Computed values

MoCo (R$\bar{3}$m, #166) by PBE (remark: not the ground state) -> average volume per atom 13.3 A^3/atom
Ge$_{2}$SSe, 2D slab, in-plane uniaxial ε = +1%, ⊥ shortest lattice translation by HSE06@PBE -> CBM depth below vacuum 3.04 eV
cubic SrTiO$_{3}$, uniaxial strain ∥ [110]: +1% by PW91 -> average volume per atom 12.3 A^3/atom; vs measured: unstrained SrTiO3 (Pm-3m): volume = 11.85 Å³/atom (diffraction)
NaHSn2O5 (Cm), on the lattice of NaHZr2O5 by BLYP (remark: doubtful: the gap is so narrow that the bands may be crossed or inverted) -> computed minimum direct band gap 0.142 eV
InGa$_{2}$BP$_{4}$ (P3m1, #156), P3m1-type order, 40% pairs of dissimilar atoms by PET-MAD-S 1.6 (machine-learned potential) -> average volume per atom 19.3 A^3/atom
rocksalt PbSe (Fm$\bar{3}$m, #225) by PW91 -> Poisson's ratio ν$_{H}$ in the Hill approximation 0.259, longitudinal acoustic velocity (polycrystalline average) 3.260 km/s, transverse elastic wave velocity in the polycrystal 1.859 km/s, θ$_{D}$ from the mean sound velocity 196.9 K; vs measured: Poisson's ratio = 0.28, longitudinal speed of sound = 3220 m/s (NaCl type), transverse speed of sound = 1760 m/s (NaCl type), Debye temperature = 153 K (rock salt, ceramic, calorimetric, low-temperature heat capacity)
In$_{2}$Ga$_{3}$Sb$_{5}$ (R3m, #160) by LDA (remark: doubtful: it includes the strain energy of another functional's geometry) -> formation enthalpy -0.08 eV/atom
PrFe$_{4}$Bi$_{12}$ (Immm, #71) by PBE -> average volume per atom 26.6 A^3/atom
HfWS$_{3}$Se (P3m1, #156) by r2SCAN (remark: doubtful: it includes the strain energy of another functional's geometry) -> formation enthalpy -1.05 eV/atom
AlBNSb (R3m, #160) by LDA -> DOS near E$_{F}$ (about ±0.2 eV) 0.152 states/eV per atom
Cd$_{3}$SnTe$_{4}$ (Pm$\bar{3}$m, #221) by PET-OMat-S (machine-learned potential) -> lowest Γ-point phonon frequency excluding acoustic modes (imaginary reported as negative) 22.03 cm⁻¹
NbP (I4$_{1}$md, #109) by SevenNet-0 (machine-learned potential) -> isotropic shear modulus μ (Hill approximation) 68.67 GPa, Young's modulus (Voigt–Reuss–Hill average) 182.7 GPa, C11 290.6 GPa, C12 158.6 GPa, C13 127.0 GPa, C33 229.3 GPa; vs measured: C11 = 350 GPa (tetragonal non-centrosymmetric, single crystal, 77 K, ultrasound pulse-echo), C33 = 280 GPa (tetragonal, 1.8 K, ultrasound pulse-echo with density)
Ni$_{11}$Ge$_{2}$Se$_{4}$ (P4mm, #99), +2.4% isotropic strain within the (001) plane by LDA -> DOS near E$_{F}$ (about ±0.4 eV) 0.744 states/eV per atom
AuIn$_{3}$ (I4/mmm, #139) by PBEsol -> formation enthalpy -0.03 eV/atom
B3AlP3As (P3m1) by rSCAN (remark: doubtful: the gap is so narrow that the bands may be inverted) -> harmonic mean of the directional hole effective masses 0.380 m₀
MgZn$_{2}$SSe$_{2}$ (P3m1, #156) by PBEsol -> ε$_{s}$ 9.0
SnSSe (Cm, #8), +1% isotropic strain within the (001) plane by PBE+D3(BJ) (remark: doubtful) -> harmonic mean of the directional hole effective masses 0.432 m₀
B20 CoSi (P213), -3% uniaxial strain along [001], other dimensions held by PBEsol -> ⟨d$_{NN}$⟩ 2.270 Å, shortest Si–X distance (X in the first shell) 2.270 Å, distance from Si to its farthest first-shell neighbor 2.719 Å
Ba$_{4}$Bi$_{3}$ (I$\bar{4}$3d, #220) by PBEsol -> cell length a 10.53 Å, calculated density 6.694 g/cm3, ⟨d$_{NN}$⟩ 3.531 Å; vs measured: a = 10.55 Å (single crystal, single-crystal X-ray diffraction)
GaY$_{2}$N$_{3}$ (P3m1, #156) by HSE06@PBE -> computed E$_{g}$ 1.49 eV
Cs2AuF4 (I4/mmm) by PBEsol -> formation enthalpy -1.95 eV/atom
GeSc$_{2}$Se$_{2}$Te$_{2}$ (I$\bar{4}$m2, #119), -2.4% isotropic strain within the (001) plane by WC -> strain-induced change in total energy 16.34 meV per atom, direction-averaged in-plane stress σ$_{ip}$ (positive for tension) -4.419 GPa
willemite-II Si$_{3}$N$_{4}$, -4.5% isotropic strain within the (110) plane by PBEsol (remark: doubtful) -> harmonic mean of the directional hole effective masses 1.185 m₀
Sc2SeTe2, sheet, +1% uniaxial strain in its plane, at right angles to a shortest lattice vector by HSE06 -> valence band maximum below the vacuum level 5.76 eV
CsRbFCl (P4mm, #99), uniaxial strain ∥ [110]: +0.5% by vdW-DF-cx -> strain-induced change in total energy 0.098 meV per atom, uniaxial stress (tension positive) 0.190 GPa
Sn$_{2}$TeS (P4/mmm, #123) by LDA -> lowest Γ-point phonon frequency excluding acoustic modes (imaginary reported as negative) -103.9 cm⁻¹
AlSb (F-43m), -4.5% biaxial strain in the (001) plane by SevenNet-l3i5+D3(BJ) (machine-learned potential) -> strain-induced change in total energy 18.64 meV per atom, direction-averaged in-plane stress σ$_{ip}$ (positive for tension) -2.347 GPa
KBS$_{2}$ (R3m, #160) by PET-OMat-S (machine-learned potential) (remark: without LO-TO splitting) -> ω$_{max}$(Γ) 901 cm⁻¹
MnFePt$_{2}$ (Pmmm, #47), uniaxial strain ∥ [010]: +1.6% by PBEsol -> computed E$_{g}$ 0.00 eV
NbWCN (P3m1, #156), under biaxial strain of +2.25% in the (0001) plane, other dimensions fixed by LDA -> DOS near E$_{F}$ (about ±0.2 eV) 0.169 states/eV per atom, average band velocity magnitude at E$_{F}$ 3.083 10⁵ m/s
SrAl2HfO6 (R32), at 12 GPa by HSE06@PBE -> computed minimum direct band gap 5.853 eV
Cd6S5Se (P3m1), +1.6% biaxial strain in the (10-10) plane, other dimensions held by GLLB-SC -> harmonic mean of the directional hole effective masses 0.476 m₀